First-principles data

[HSE06] Mn2O(BO3) (P21/c): theoretical minimum direct band gap = 2.51 eV
[HSE06] BaDy2S4 (Pnma) (remark: 4f levels left out): theoretical minimum direct band gap = 2.58 eV
[HSE06] triclinic Sr2RhRuO8 (P1): theoretical minimum direct band gap = 1.49 eV
[HSE06] orthorhombic Ca3MoN4 (Pmn2_1): theoretical minimum direct band gap = 3.73 eV, theoretical electronic band gap Eg with SOC included = 3.72 eV
[HSE06] NaBaNiH3 (P63/mmc): theoretical minimum direct band gap = 2.40 eV, theoretical electronic band gap Eg with SOC included = 2.02 eV
[r2SCAN+U] Cs2BaCu2F7 (I4/mmm): theoretical minimum direct band gap = 0.46 eV
[HSE06] triclinic C18H20CuN2O10S2 (P-1): theoretical minimum direct band gap = 3.59 eV
[HSE06] triclinic C16H11Cl3O5 (P-1): theoretical minimum direct band gap = 2.38 eV, theoretical electronic band gap Eg with SOC included = 2.21 eV
[HSE06] orthorhombic K2LiLuSb2 (Ibam): theoretical minimum direct band gap = 1.71 eV, theoretical electronic band gap Eg with SOC included = 1.65 eV, theoretical SOC-corrected minimum direct gap = 1.70 eV
[HSE06] hexagonal LaCeBr6 (P-6): theoretical minimum direct band gap = 4.38 eV
[HSE06] SrCa3O4 (Pm-3m): theoretical minimum direct band gap = 5.02 eV, theoretical electronic band gap Eg with SOC included = 4.98 eV
[HSE06] orthorhombic K2Ag2GeSe4 (Fddd): theoretical minimum direct band gap = 2.10 eV, theoretical electronic band gap Eg with SOC included = 2.03 eV [observed: K2Ag2GeSe4 (orthorhombic): band gap 2.0 eV]
[HSE06] β-NaOH·4H2O: theoretical minimum direct band gap = 6.52 eV, theoretical electronic band gap Eg with SOC included = 6.52 eV
[HSE06] cubic copper monochloride (Fm-3m): theoretical minimum direct band gap = 4.21 eV, theoretical electronic band gap Eg with SOC included = 2.30 eV [observed: CuCl (F-43m): band gap 3.3 eV; CuCl (zincblende, F-43m): band gap 3.4 eV]
[HSE06] tetragonal CdSb2 (I4_122): theoretical minimum direct band gap = 0.75 eV, theoretical electronic band gap Eg with SOC included = 0.33 eV, theoretical SOC-corrected minimum direct gap = 0.62 eV
[HSE06] orthorhombic Ag2InF5 (Cmcm): theoretical minimum direct band gap = 3.15 eV, theoretical electronic band gap Eg with SOC included = 2.96 eV
[HSE06] monoclinic RbNa3Zn2Sn2 (Pm): theoretical minimum direct band gap = 0.48 eV, theoretical electronic band gap Eg with SOC included = 0.21 eV, theoretical SOC-corrected minimum direct gap = 0.49 eV
[HSE06] monoclinic Cd2P3Cl (C2/c): theoretical minimum direct band gap = 2.36 eV, theoretical electronic band gap Eg with SOC included = 1.91 eV [observed: band gap 1.87 eV (powder)]
[HSE06] tetragonal AgCd2GaS4 (I-42m): theoretical minimum direct band gap = 2.10 eV, theoretical electronic band gap Eg with SOC included = 2.09 eV [observed: AgCd2GaS4 (orthorhombic): optical gap 2.15 eV (300 K, n-type); AgCd2GaS4 (Pmn21): band gap 2.15 eV (300 K)]
[HSE06] triclinic C11H14N4O7 (P-1): theoretical minimum direct band gap = 2.89 eV, theoretical electronic band gap Eg with SOC included = 2.81 eV
[HSE06] rhombohedral Li2ScGaCl6 (R3): theoretical minimum direct band gap = 4.02 eV, theoretical electronic band gap Eg with SOC included = 3.89 eV
[HSE06] monoclinic AgCd2GaSe2S2 (Cm): theoretical minimum direct band gap = 0.98 eV, theoretical electronic band gap Eg with SOC included = 0.96 eV
[r2SCAN+rVV10] monoclinic CsRbMgI4 (P2_1/m): theoretical minimum direct band gap = 4.22 eV, theoretical electronic band gap Eg with SOC included = 4.02 eV
[HSE06] triclinic Hf2ON2 (P1): theoretical minimum direct band gap = 3.21 eV, theoretical electronic band gap Eg with SOC included = 3.13 eV, theoretical SOC-corrected minimum direct gap = 3.21 eV
[HSE06] orthorhombic RbBeVSe3 (Cmcm): theoretical minimum direct band gap = 1.23 eV
[HSE06] trigonal Cs3SrCu2Br9 (P-3m1): theoretical minimum direct band gap = 0.64 eV
[HSE06] monoclinic SrSnSe2 (P2_1/m): theoretical minimum direct band gap = 0.96 eV, theoretical electronic band gap Eg with SOC included = 0.88 eV, theoretical SOC-corrected minimum direct gap = 0.92 eV
[HSE06] monoclinic BaMgTiF7 (P2_1/c): theoretical minimum direct band gap = 3.43 eV
[HSE06] monoclinic FeAsTe (P2_1): theoretical minimum direct band gap = 1.39 eV, theoretical electronic band gap Eg with SOC included = 0.98 eV, theoretical SOC-corrected minimum direct gap = 1.34 eV
[HSE06] rhombohedral Pb2LaUS6 (R3): theoretical minimum direct band gap = 2.23 eV
[HSE06] tetragonal Rb2ThI5Br (I4mm): theoretical minimum direct band gap = 3.78 eV, theoretical electronic band gap Eg with SOC included = 3.53 eV, theoretical SOC-corrected minimum direct gap = 3.53 eV
[r2SCAN+U] orthorhombic Mg3FeO4 (Fmmm): theoretical minimum direct band gap = 2.92 eV